Calculated properties

Task: estimate the DFT (LDA) result for monoclinic tantalum tetrachloride (TaCl4) (C2/m).
Answer: formation energy -1.55 eV per atom
In experiments on it, the formation enthalpy is -705 kJ/mol (monoclinic, 298 K).

Q: What does HSEsol give for monazite cerium(III) phosphate?
A: The formation energy is -3.27 eV per atom.
Experimentally, CePO4 (P21/c) has a formation enthalpy of -1964 kJ/mol (powder, 298 K, oxide melt solution calorimetry).

Task: estimate the PBE+D3 result for lawsonite (CaAl2Si2O7(OH)2·H2O) (Cmcm).
Answer: formation energy -2.42 eV per atom
Experiment gives it a formation enthalpy of -1165.2 kcal/mol for CaAl2Si2O8(H2O)2 (lawsonite, 298 K).

Task: estimate the MS2 result for triclinic Tl4Ta2S11 (P-1).
Answer: formation energy -0.58 eV per atom